crystal  symmetry  experimental value  functional  result
Rb2Au3Tl  Pmma, #51  volume = 28.76 Å³/atom (293 K, diffraction)  r2SCAN meta-GGA  volume 29.7 Å³/atom
Li3P7  P63, #173  -  r2SCAN meta-GGA  formation energy from the elements -0.40 eV per atom
CsSr3GeCl3  Pm-3m  -  DD-r2SCANH with spin-orbit coupling  DD-r²SCANH direct–fundamental gap difference Eg,dir − Eg 0.00 eV
BaFe2O4  Pmna, #53  BaFe2O4 (Cmc21): volume = 15.47 Å³/atom (diffraction)  r2SCAN+U  volume 15.5 Å³/atom
CsYSn2S6  Cmcm, #63  -  DFT (PBE)  net magnetic moment μ 0.00 μ_B/atom
SnSe  P63mc, #186  SnSe (Pnma): formation enthalpy = -88.7 kJ/mol, or -0.46 eV/atom (298.15 K)  r2SCAN+rVV10  formation energy from the elements -0.42 eV per atom
CsCrBr3  P63/mmc  -  DFT (PBE)  computed band-gap energy 0.05 eV
ZnZrF6  R-3  -  DFT (PBE)  net magnetic moment μ 0.00 μ_B/atom